Calculated properties

r²SCAN+rVV10 run on Li2SrSnS4 (I-42m, no. 121) finished: volume per atom = 22.0 Å3/atom; vs observed: volume 21.94 Å³/atom (296 K, diffraction)